DFT results

Crystal	Symmetry	System	Method	Remark	Result	lab value
LiZnN	F-43m	-	PBEsol+D3	-	lowest optical phonon at the zone centre (negative if imaginary) 368.7 cm⁻¹	-
RuHf₃	Immm, orthorhombic	-	SevenNet-l3i5 (machine-learned potential)	-	volume 19.7 Å³/atom	-
BeCdGe2P4	I-4	-	PET-OMAD-S (machine-learned potential)	-	energy of formation -0.16 eV/atom	-
SnNiAg₂	P4/mmm, tetragonal	-	DFT-PBEsol	-	density 10.11 g/cm³; mean distance to the nearest neighbour 2.745 Å; lattice constant a 3.881 Å; lattice constant c 4.288 Å; mean distance from the Ag site to its 12 nearest neighbours 2.843 Å	-
RuLiSb₂O₆	R3, rhombohedral	-	DFT-PBEsol	doubtful	lattice constant c 14.51 Å	-
Al₂Te₂ClBr	Cm, monoclinic	-	BLYP+D3	-	energy of formation -1.20 eV/atom	-
Al₃Co₃VNb₂Li₃	Imm2, orthorhombic	-	optPBE-vdW	-	volume 12.9 Å³/atom	-
Sn₂Nb	I4/mcm, tetragonal	-	rSCAN	-	volume 22.5 Å³/atom	Sn2Nb (Fddd): volume = 22.19 Å³/atom (diffraction)
Bi₂Mg₂Sr	I4/mmm, tetragonal	-	hybrid DFT (HSE06)	-	theoretical band gap 0.43 eV	-
CuBa₂O₂F	R-3m, rhombohedral	-	DD-RSH-CAM	-	theoretical band gap 5.40 eV	-
Sn₅S₃Se₂	R-3m, rhombohedral	-	DFT (r2SCAN)	without LO-TO splitting	top optical phonon 222 cm-1	-
ZrPbO₃	R-3, rhombohedral	-	DFT (r2SCAN)	-	lowest optical phonon at the zone centre (negative if imaginary) 86.43 cm⁻¹	-
RuMn₄Ta	F-43m, cubic	biaxial ε∥ = -1%, (111) plane	MACE-MPA-0 (machine-learned potential)	-	volume 12.3 Å³/atom	-
PtZnSb	F-43m, cubic	-	DFT-PBEsol	-	volume 19.5 Å³/atom	-
Zn₂AgLa	Fm-3m, cubic	-	hybrid DFT (HSE06)	doubtful: it includes the strain energy of another functional's geometry	energy of formation -0.29 eV/atom	-
VHfI₆	C2/m, monoclinic	biaxial ε∥ = +0.75%, (0001) plane	r2SCAN+D3(BJ)	-	theoretical band gap 1.45 eV	-
RhCuMo₂	P4/mmm, tetragonal	in the unit cell of Mo₂IrRh	optB88-vdW	-	theoretical band gap 0.00 eV	-
Ta2O5	Cmmm	+1.5% shear strain between [001] and [100]	DSH	-	theoretical smallest direct gap 5.219 eV	unstrained Ta2O5 (Amm2): band gap = 4.0 eV (powder, diffuse reflectance)
BiHgRbCl₆	P312, trigonal	-	MS-PBEl	-	mean electron mass 1.50 m_e	-
Al₂RuHf	F-43m, cubic	in the unit cell of TiRuAl₂	DFT (r2SCAN)	-	mean distance to the nearest neighbour 2.649 Å; mean distance from the Hf site to its 8 nearest neighbours 2.649 Å	-
B2 FeCo	Pm-3m, cubic	biaxial ε∥ = -1.2%, (110) plane	HISS	-	theoretical band gap 0.00 eV	unstrained FeCo (phase not stated): band gap = 0 eV (metallic, no gap)
Tl₂PdF₆	Fm-3m, cubic	uniaxial strain ε = -2.25% along [110]	HSE03	-	theoretical smallest direct gap 2.682 eV	-
Sc₂CuPd	Fm-3m, cubic	-	DFT (r2SCAN)	-	elastic constant C44 44.51 GPa; Poisson's ratio (Hill average) 0.336; longitudinal speed of sound in a polycrystal 5.090 km/s; transverse speed of sound in a polycrystal 2.532 km/s; elastic Debye temperature 325.5 K	-
Al₂Ag₄TiSc	P4/mmm, tetragonal	-	hybrid DFT (HSE06)	-	volume 17.1 Å³/atom	-
GaGd₃C	Pm-3m, cubic	-	optPBE-vdW	-	lowest optical phonon at the zone centre (negative if imaginary) 50.53 cm⁻¹	-
SnZrHfSe₆	P312, trigonal	biaxial ε∥ = -1.5%, (0001) plane	vdW-DF-C09	-	lowest optical phonon at the zone centre (negative if imaginary) 26.17 cm⁻¹	-
chalcopyrite GaCuTe₂	-	-	hybrid DFT (HSE06)	-	theoretical smallest direct gap 1.324 eV	band gap = 1.23 eV (chalcopyrite)
BaSr3Pd	Pm-3m	-	DFT (r2SCAN)	-	Poisson's ratio (Hill average) 0.267; longitudinal speed of sound in a polycrystal 3.023 km/s; transverse speed of sound in a polycrystal 1.704 km/s; elastic Debye temperature 156.8 K	-
NbTeS	P2/m, monoclinic	-	HSEsol	doubtful: it includes the strain energy of another functional's geometry	energy of mixing from NbTe2 and NbS2 in the P-3m1 structure -11.12 meV/atom	-
CdO	R3m, rhombohedral	-	PET-OMAD-S (machine-learned potential)	-	energy relative to the zinc blende structure -7.40 meV/atom	-
AlZn₂LiO₄	I-42m, tetragonal	-	optB88-vdW	-	energy of formation -2.31 eV/atom	-
HIrS₂	R3m, rhombohedral	-	TPSS	-	mean electron mass 0.55 m_e	-